In experiments on CO2 (alpha-CO2 (cubic), Pa-3), the highest zone-centre phonon is 2344 cm⁻¹ (film, 65 K, infrared transmission spectroscopy). With rVV10, we obtain for orthorhombic carbon dioxide [Pbcn, No. 60] (pressurized to 4.5 GPa) (remark: without LO-TO splitting) a top zone-centre optical mode of 2329 cm^-1.
With DFT-PBEsol, we obtain for tetragonal Hf2VSn [P4/mmm, No. 123] (remark: without LO-TO splitting) a top zone-centre optical mode of 208 cm^-1.
With DFT (LDA), we obtain for tetragonal ScOs2Ge2 [I4/mmm, No. 139] (remark: without LO-TO splitting) a top zone-centre optical mode of 319 cm^-1.
With DFT-PBEsol, we obtain for trigonal W2Ru7Ni [P3m1, No. 156] (remark: without LO-TO splitting) a top zone-centre optical mode of 268 cm^-1.
Calculations on tetragonal calcium metaborate [I4/m, No. 87] with DFT-PBEsol (remark: without LO-TO splitting) yield a top zone-centre optical mode of 1238 cm^-1.
Calculations on trigonal SrRh2S6 [P-31m, No. 162] with DFT-PBEsol (remark: without LO-TO splitting) yield a top zone-centre optical mode of 320 cm^-1.
Calculations on tetragonal CoCu4Al2 [I4mm, No. 107] with EAM (force field) (remark: without LO-TO splitting) yield a top zone-centre optical mode of 287 cm^-1.
Calculations on BaAg2GeSSe3 [P1] with SevenNet-l3i5+D3(BJ) (machine-learned potential) (remark: without LO-TO splitting) yield a top zone-centre optical mode of 337 cm^-1.